At the B3PW91 level, Cu2HgS2Se2Si (Fmm2) shows a calculated direct gap Eg,dir of 1.617 eV.
According to MGGAC, ScTlGeCl6 (P312) has a calculated bandgap energy of 3.4 eV.
At the optB88-vdW level, aluminium niobate (F-43m) shows a formation energy from the elements of -3.0 eV atom⁻¹.
At the HSE06@PBE level, MgS3Zn2 (P3m1) shows a calculated direct gap Eg,dir of 3.533 eV.
At the DFT-r2SCAN level, ZnAu2Al (P63/mmc) shows a density ρ of 11.81 g/cc, a mean distance to the closest neighbouring atom of 2.665 Å, a unit-cell edge length a of 4.323 Å, a c lattice constant of 8.445 Å and a ⟨dNN⟩ (Zn site, 8-fold coordination) of 2.848 Å.
At the DFT-r2SCAN level, ordered Mg0.5Hg0.5Te (Pmn2_1) shows an electron effective mass of 0.11 m0.
At the DFT-PBEsol level, O6Sc2TiZn (R-3) (remark: doubtful) shows an electron effective mass of 1.61 m0.
According to MACE-MPA-0 (machine-learned potential), ordered Mg0.75Cd0.125Zn0.125S (P4/mmm) has an elastic stiffness coefficient c44 of 45.37 GPa, a Hill-averaged Poisson ratio of 0.257, a longitudinal sound speed in the polycrystalline material of 6.216 km s⁻¹, a vt (polycrystal) of 3.557 km s⁻¹ and a Debye temperature from elastic constants of 448.0 K.
At the DFT-PBEsol level, BiCa2Rb2Sb (P4mm) (ε_[100] = -3%, uniaxial) shows a strain energy Es of 3.623 meV atom⁻¹ and a tension-positive uniaxial stress of -0.946 GPa.
At the DFT (LDA) level, In3GaAl3P7 (R3m) shows a calculated bandgap energy of 0.8 eV.
At the DFT-r2SCAN level, CaFeOS (P21) (remark: doubtful) shows a direction-averaged hole mass mh (harmonic mean) of 5.430 m0.
In experiments on unstrained CuInS2 (I-42d), the band gap is 1.5 eV (optical absorption and thermoreflectance). At the vdW-DF-cx level, chalcopyrite copper indium sulfide (I-42d) (biaxially strained by -3% in the (001) plane) (remark: doubtful: the gap is so narrow that the bands may be crossed or inverted) shows a calculated bandgap energy of 0.1 eV.
At the DFT-HSE06 level, CaZnGa (P63/mmc) (at 0.5 GPa) (remark: without LO-TO splitting) shows an ω_max(Γ) of 209 1/cm.
At the PBEsol+DMFT level, Mn2S6Ti (P-3m1) shows a largest lasting magnetic moment of any d shell in the paramagnetic regime of 3.163 μ_B and a largest instantaneous d-shell magnetic moment of 3.397 μ_B.
According to DFT-r2SCAN, Hf2V3Ni (R-3m) (on the lattice of Ta2V3Ni) (remark: without LO-TO splitting) has an ω_max(Γ) of 364 1/cm.
According to DFT-PBEsol, Ba2PtCu (R3m) (remark: without LO-TO splitting) has an ω_max(Γ) of 167 1/cm.
At the DFT-r2SCAN level, Co4MoTi5 (P4/mmm) (biaxially strained by +1.5% in the (110) plane) shows a unit-cell edge length a of 3.028 Å, a c lattice constant of 14.87 Å, a density ρ of 6.955 g/cc, a mean distance to the closest neighbouring atom of 2.561 Å, a min. Co–1NN distance of 2.516 Å and a longest center-to-vertex distance in the Co coordination polyhedron of 3.166 Å.
At the HISS level, Cu2ZnGeTe4 (I-42m) (-1.5% uniaxial strain along [110]) shows a calculated direct gap Eg,dir of 0.893 eV, a strain energy Es of 1.419 meV atom⁻¹ and a tension-positive uniaxial stress of -1.143 GPa.
At the DFT-r2SCAN level, C5Si4Ti (I-4) (biaxially strained by +1.2% in the (001) plane) shows a strain along the (001) plane normal of -1.072 %.
At the PET-MAD-S 1.6 (machine-learned potential) level, Cu4Mo (I4/mmm) shows an average volume per atom of 12 A^3/atom.
At the DFT-HSE06 level, F6In2MnZn (Fm-3m) (remark: without LO-TO splitting) shows an ω_max(Γ) of 464 1/cm.
According to DFT (LDA), InAlSi2 (P4/mmm) has an average volume per atom of 18 A^3/atom.
According to DFT-HSE06, Cd6S3SeTe2 (C2) (+3.6% shear deformation between [100] and [010]) has a lowest zone-center optical phonon frequency (negative if imaginary) of 39.90 1/cm.
According to LDA+SOC, CuIr3 (Cmmm) (ε_[100] = +1.2%, uniaxial) has an electronic density of states near the Fermi level (within about 0.2 eV) of 1.397 states/eV per atom and a mean Fermi speed of 2.857 10⁵ m/s.
At the DFT (LDA) level, C4GeMoW2 (P3m1) ((11-20) biaxial strain, ε∥ = +1%, ε⊥ = 0) shows an electronic density of states near the Fermi level (within about 0.2 eV) of 0.539 states/eV per atom.
According to DFT-r2SCAN, Ba2Mn2O8Sr (R-3m) has a max. atomic spin moment ms of 1.538 μ_B.
According to PET-OMAD-S (machine-learned potential), molybdenum mononitride (P6_3/mmc) (remark: without LO-TO splitting) has an ω_max(Γ) of 620 1/cm.
At the PET-OMat-S (machine-learned potential) level, ordered In0.4Al0.6P0.4Sb0.6 (R3m) shows a G_VRH of 26.01 GPa, an E_VRH of 66.64 GPa, an elastic stiffness coefficient c11 of 86.61 GPa, an elastic stiffness coefficient c12 of 32.10 GPa, an elastic stiffness coefficient c13 of 29.42 GPa and an elastic stiffness coefficient c33 of 102.7 GPa.
At the MACE-MPA-0 (machine-learned potential) level, GeHfO8Si2 (Cmm2) shows a formation energy from the elements of -2.7 eV atom⁻¹.
According to DFT-PBEsol, K4InI3Br2 (C2/m) has an average volume per atom of 39 A^3/atom.
At the PET-OMAD-S (machine-learned potential) level, AsBe2N3 (Cmc2_1) shows an incompressibility of 190 GPa.
According to SevenNet-0 (machine-learned potential), SrMgSn3 (I-4m2) has a G_VRH of 4.20 GPa, an E_VRH of 12.02 GPa, an elastic stiffness coefficient c11 of 40.77 GPa, an elastic stiffness coefficient c12 of 24.10 GPa, an elastic stiffness coefficient c13 of 27.35 GPa and an elastic stiffness coefficient c33 of 28.92 GPa.